Task: estimate the r2SCAN+D3(BJ) result for niobium disulphide [R-3m, #166] (at 1.5 GPa).
Answer: softest optical mode frequency at q = 0 (negative if unstable) 228.7 cm⁻¹

Task: estimate the PBEsol result for BaCaTe2 [R-3m, #166].
Answer: ΔE_f -1.69 eV per atom

Task: estimate the PBEsol result for chalcopyrite zinc tin arsenide (+0.5% biaxial strain in the (001) plane).
Answer: mean atomic volume 25.1 A^3/atom
In experiments on unstrained ZnSnAs2 (I-42d), the volume is 25.04 Å³/atom (diffraction).

Task: estimate the Stillinger-Weber (force field) result for Cd3ZnSe3Te [Cm] (+1.5% uniaxial strain along [100], other dimensions held).
Answer: E(ε) − E(0) 1.840 meV atom⁻¹ and stress along the uniaxial loading direction (positive for tension) 1.390 GPa